Calculations on Rh4Ga in I4/m with DFT-PBE yield a volume of 14.1 Å³ per atom.

Calculations on ZrNi4Ru in F-43m with DFT-PBEsol yield a volume of 12.4 Å³ per atom.

With r2SCAN+D4, we obtain for C5N3Cl3 in Cmcm a volume of 17.9 Å³ per atom.

With rev-vdW-DF2, we obtain for La2GeI2 in R-3m a volume of 37.1 Å³ per atom. In the lab, it shows a volume of 37.51 Å³/atom (diffraction).

With DFT-r2SCAN, we obtain for Tl2(BF4)F in I-42m a volume of 18.4 Å³ per atom.

With DFT-r2SCAN, we obtain for Lu2MnPt2 in Cmce a volume of 20.0 Å³ per atom.

Calculations on PdBrCl in P21/c with r2SCAN+rVV10 yield a volume of 24.4 Å³ per atom.

With DFT-r2SCAN, we obtain for YHfSi in I4/mmm a volume of 22.4 Å³ per atom.

Calculations on CsKAgSb in P2_1/m with r2SCAN+rVV10 yield a volume of 36.8 Å³ per atom.

Calculations on PbYb2Cl6 in P2_1/m with DFT-r2SCAN yield a volume of 28.7 Å³ per atom.

With DFT-r2SCAN, we obtain for AgMnTeI in Cc a volume of 33.6 Å³ per atom.

With DFT-PBE, we obtain for Ta5Te4S4 in F-43m a volume of 26.1 Å³ per atom.

With r2SCAN+rVV10, we obtain for RbBiSe2 in R-3m a volume of 31.6 Å³ per atom.

Calculations on LiV2F6 in P-31c with r2SCAN+U yield a volume of 11.0 Å³ per atom.

Calculations on GdCo2Be2 in I4/mmm with DFT-r2SCAN yield a volume of 13.4 Å³ per atom.

With DFT-r2SCAN, we obtain for NaLi2Sc3F12 in P3 a volume of 9.9 Å³ per atom.